Calculated properties

Compound & Symmetry & System & Theory & Remark & Result & measured \\
\hline
GaV5C2 & #71 & - & r2SCAN meta-GGA & - & bulk modulus 230 GPa & - \\
Tb4TlSe3 & #139 & - & r²SCAN+rVV10 & - & energy of formation -1.72 eV per atom & - \\
Pd8Ge2P & C2/m & - & r2SCAN meta-GGA & - & volume 14.9 Å³ per atom & - \\
Cu4TlSe3 (0 0 1) surface & #123 & - & r2SCAN meta-GGA & - & work function 3.54 eV & - \\
Ir2ZnBa3O9 & #194 & - & r2SCAN meta-GGA & - & largest atomic moment 0.34 μB; magnetisation 0.00 T; lead of parallel spins over the best other order -17 meV per magnetic atom & - \\
YHf5N6 & C2/m & - & RPBE & - & adsorption energy of H by RPBE -0.47 eV; adsorption energy of S by RPBE -2.06 eV; adsorption energy of H less that of S by RPBE 1.59 eV & - \\
KHoTe2 & R-3m & - & the study of doping limits (r²SCAN+rVV10, against HSE06's band edges) & - & p-type doping limit above the valence-band top -0.44 eV; n-type doping limit below the conduction-band bottom -0.74 eV & - \\
CeCrB2O6 & #148 & - & r²SCAN+U & - & density 4.72 g/cm³; energy above competing phases 6 meV/atom & - \\
AlFe3Ge (01-12) surface & #166 & - & r2SCAN meta-GGA & - & surface energy 1.69 J/m² & - \\
CrLi4O5 & #15 & - & r2SCAN meta-GGA & - & net moment 0.00 μB per atom & - \\
Y16Zn7PdS32 & P-43m & - & r²SCANh & the magnetic order is undecided & largest atomic moment 1.02 μB; magnetisation 0.02 T & - \\
Sn3BaS4 & #6 & - & a fit to the RPA's screening (on r²SCAN's bands) & - & inverse range of the screening 1.21 Å⁻¹ & - \\
CdGeN2 & Pna21 & - & HSE06 hybrid DFT & - & calculated band gap 2.30 eV & - \\
Sn2Al2Ba3 (0 0 1) surface & #71 & - & DFT (PBEsol) & - & work function 1.95 eV & - \\
TiSc2N3 & #71 & - & r2SCAN meta-GGA & - & bulk modulus 239 GPa & - \\
CuNb3O8 & P21/c & - & r²SCANh & - & net moment 0.00 μB per atom & - \\
HfRaO3 (2 1 1) surface & #221 & - & r2SCAN meta-GGA & - & surface energy 1.39 J/m² & - \\
divanadium pentoxide & #12 & tin substitutional on vanadium & r²SCAN+rVV10, against HSE06's band edges & - & defect's donor level, below the conduction-band bottom 1.31 eV; defect's acceptor level, above the valence-band top 1.82 eV; defect's deepest level, from the nearer band edge 1.56 eV & - \\
Zn8Se7S & #216 & arsenic substitutional on sulfur & the study of a defect (r²SCAN, against HSE06's band edges, with one trapped carrier's self-interaction removed) & - & defect's formation energy in mid-gap, under the growth that favours it 0.36 eV; defect's formation energy in mid-gap on its cheapest site, under the growth that favours it 0.36 eV & - \\
Al2BeSiN4 & #31 & - & the study of doping limits (r²SCAN, against HSE06's band edges) & - & p-type doping limit above the valence-band top 2.37 eV; n-type doping limit below the conduction-band bottom 1.97 eV; higher doping limit 2.37 eV & - \\
PdLa (1 5 0) surface & #63 & - & r2SCAN meta-GGA & - & surface energy 0.96 J/m² & - \\
Ruddlesden-Popper distrontium titanate (0 0 1) surface & - & - & HSE06, as a correction to r²SCAN & - & electron affinity by HSE06 1.22 eV; ionisation energy by HSE06 4.74 eV & - \\
nickel & #225 & - & r2SCAN meta-GGA & - & volume 10.5 Å³ per atom & volume = 10.94 Å³/atom (diffraction) \\
TaTiN (1 1 0) surface & #129 & - & r²SCAN+rVV10 & - & surface energy 2.35 J/m² & - \\
SnSiO3 & P2/c & - & HSE06 hybrid DFT & - & calculated band gap 3.51 eV & - \\
SnP2S6 & #146 & - & HSE06+D3 & - & calculated least direct gap 2.44 eV; calculated band gap with spin-orbit coupling 2.30 eV; density 3.20 g/cm³; energy above competing phases -44 meV/atom & band gap = 2.3 eV (layered rhombohedral R3, single crystal, UV-Vis-NIR transmission) \\
ferrous molybdate & #13 & - & r²SCAN+U & - & largest atomic moment 3.40 μB; magnetisation 0.00 T; lead of parallel spins over the best other order -9 meV per magnetic atom & - \\
Zr3GeO8 & #121 & - & r2SCAN meta-GGA & - & elongation of the equilibrium shape 1; flatness of the equilibrium shape 1.12; share of the equilibrium shape on its main form of face 36 %; mean surface energy of the equilibrium shape 1.54 J/m²; formation energy of a 5 nm particle -3.137 eV per atom; sphericity of the equilibrium shape 0.96 & - \\
NbLa2O5 & #12 & - & HSE06 hybrid DFT & - & volume 15.2 Å³ per atom & - \\
BaMg11 & I41/amd & (210) surface & r2SCAN meta-GGA & - & work function 3.45 eV & - \\
inverse Heusler CoMn2Si & - & - & r2SCAN meta-GGA & - & energy of the cheapest swap of two unlike atoms -0.39 eV & - \\
PdHg7Ag16Ge8S32 & #1 & - & r²SCANh & - & volume 22.9 Å³ per atom & - \\